cubic LaYAgZn (F4̄3m, no. 216)
functional: DFT (PBEsol)
V/N: 24.4 Å^3/atom

cubic AlN (F4̄3m, no. 216), -1% axial strain in the [110] direction
functional: optB88-vdW
V/N: 10.5 Å^3/atom
expt.: unstrained AlN (P63mc): volume = 10.43 Å³/atom (diffraction)

hexagonal TiPtAl (P6₃/mmc, no. 194), +2.4% axial strain in the [112̄0] direction
functional: EAM (force field)
V/N: 16.6 Å^3/atom

tetragonal Au₂NiGa (P4/mmm, no. 123)
functional: r2SCAN meta-GGA
wavenumber of the lowest-lying optical phonon at the Brillouin zone centre (negative if imaginary): 52.11 cm^-1

tetragonal BaLa₂Ag₃ (P4/mmm, no. 123)
functional: r2SCAN meta-GGA
crystallographic density Dx: 6.892 g cm⁻³
average nearest-neighbour interatomic distance: 3.299 Å
lattice parameter a: 3.895 Å
unit cell dimension c: 11.73 Å
mean distance between the lanthanum site and the 14 closest atoms: 3.540 Å

hexagonal LaPt₂Al₃ (P6/mmm, no. 191)
functional: DFT (PBEsol)
remark: without LO-TO splitting
maximum zone-center phonon frequency (no LO-TO splitting): 410 cm^-1

tetragonal PtCo₃Ge₂ (P4mm, no. 99)
functional: DFT (PBEsol)
magnetic moment per atom: 0.43 μ_B/atom

tetragonal W₅Ti₃ (P4̄m2, no. 115)
functional: DFT (PBEsol)
E_form: 0.05 eV atom⁻¹

orthorhombic PtAu₂Zn (Cmm2, no. 35)
functional: r2SCAN meta-GGA
V/N: 15.9 Å^3/atom

triclinic Bi₃SbS₄Br₄ (P1, no. 1)
functional: r2SCAN+D3(BJ)
crystallographic density Dx: 5.936 g cm⁻³
average nearest-neighbour interatomic distance: 2.711 Å
lattice parameter a: 6.362 Å
b-axis lattice constant: 7.317 Å
unit cell dimension c: 7.980 Å
mean Sb–neighbor distance (5 nearest neighbors): 2.795 Å

monoclinic ordered Sr₀.₇₅Ca₀.₂₅AuAs (C2/m, no. 12)
functional: DFT (PBEsol)
E_form: -0.92 eV atom⁻¹

tetragonal Co₂PtNiSi₂ (P4̄m2, no. 115)
functional: HSE06 hybrid DFT
calculated energy gap: 0.00 eV

hexagonal LuAgSn (P6₃mc, no. 186)
functional: MACE-MPA-0 (machine-learned potential)
V/N: 23.0 Å^3/atom

triclinic ordered CsGaBr₀.₅Cl₂.₅ (P1, no. 1), biaxial ε∥ = +1%, (001) plane
functional: DFT (PBEsol)
remark: without LO-TO splitting
maximum zone-center phonon frequency (no LO-TO splitting): 355 cm^-1

monoclinic RbHS (P2₁/m, no. 11), (010)-plane biaxial strain: +1.5%, cell clamped out of plane
functional: DFT (PBEsol)
strain energy: 1.022 meV/atom
mean in-plane stress σ∥ (positive = tensile): 0.414 GPa

monoclinic ordered Zn₀.₅Hg₀.₅Se (Cm, no. 8), uniaxially strained by +2% along [001], zero transverse strain
functional: Stillinger-Weber (force field)
strain energy: 2.704 meV/atom
uniaxial normal stress (compression negative): 1.729 GPa